First-principles data

Task: estimate the DFT-PBE result for MgAg2In in Fm-3m, #225.
Answer: minimum optical phonon frequency ω_min at the Γ point (imaginary modes negative) 81.54 cm^-1

Q: What does PET-OMat-S (machine-learned potential) give for Ta2NbCo9 in P-3m1?
A: The V/N is 12.0 Å^3/atom.

Q: What does DFT-PBE give for CuAl3 in Pm-3m?
A: The density of states within about 0.2 eV of the Fermi energy is 0.354 states/eV per atom, the polycrystalline shear modulus in the Voigt-Reuss-Hill approximation is 35.03 GPa, the aggregate Young's modulus Y (VRH) is 93.36 GPa, the total-energy difference E − E_Cmmm is 9.82 meV atom⁻¹, the vt (polycrystal) is 2.982 km/s and the Debye temperature ΘD from the average sound velocity is 401.8 K.

Task: estimate the mBJ result for MgPbSSe in R3m, #160.
Answer: calculated smallest valence-to-conduction band gap at the same k-point 1.998 eV

Task: estimate the SevenNet-0 (machine-learned potential) result for Fe2CoNi in P-6m2, #187.
Answer: polycrystalline shear modulus in the Voigt-Reuss-Hill approximation 60.21 GPa, aggregate Young's modulus Y (VRH) 163.7 GPa, elastic stiffness coefficient c11 262.6 GPa, elastic stiffness coefficient c12 167.6 GPa, elastic stiffness coefficient c13 124.2 GPa and elastic stiffness coefficient c33 397.7 GPa

Task: estimate the GLLB-SC result for PbBaZr2O6 in P4/mmm (+1% uniaxial strain along [100]).
Answer: calculated smallest valence-to-conduction band gap at the same k-point 6.100 eV

Q: What does DFT-PBE give for Mg2PBr in P3m1 (-2.4% biaxial strain in the (0001) plane)?
A: The V/N is 22.5 Å^3/atom.

Q: What does DFT-HSE06 give for a 2D form of Sr3SnO4?
A: The calculated smallest valence-to-conduction band gap at the same k-point is 2.551 eV.

Task: estimate the MACE-MPA-0 (machine-learned potential) result for GeSi7C8 in R3m, #160.
Answer: K0 210 GPa

Experimentally, unstrained MgAl2O4 (Fd-3m) has a shear modulus of 108.2 GPa (300 K), a Young's modulus of 273 GPa (ceramic) and a C44 of 154.6 GPa (293 K, resonant sphere technique). Experimentally, unstrained MgAl2O4 (spinel, Fd-3m) has a C11 of 282.9 GPa (293 K) and a C12 of 153.72 GPa (single crystal, 298 K).
Q: What does DFT-PBEsol give for MgAl2O4 in Fd-3m, #227 (on the lattice of MgRh2O4)?
A: The polycrystalline shear modulus in the Voigt-Reuss-Hill approximation is 80.34 GPa, the aggregate Young's modulus Y (VRH) is 188.8 GPa, the elastic stiffness coefficient c11 is 158.1 GPa, the elastic stiffness coefficient c12 is 66.16 GPa and the elastic stiffness coefficient c44 is 116.7 GPa.

Task: estimate the SevenNet-l3i5 (machine-learned potential) result for Lu2CoZn4Pb4 in Pmm2, #25.
Answer: formation energy from the elements -0.12 eV/atom

Q: What does DFT-PBE give for Bi2RuFeO6 in R3, #146 (+3% biaxial strain in the (0001) plane) (remark: doubtful)?
A: The average in-plane normal stress (+ tensile, − compressive) is 6.336 GPa.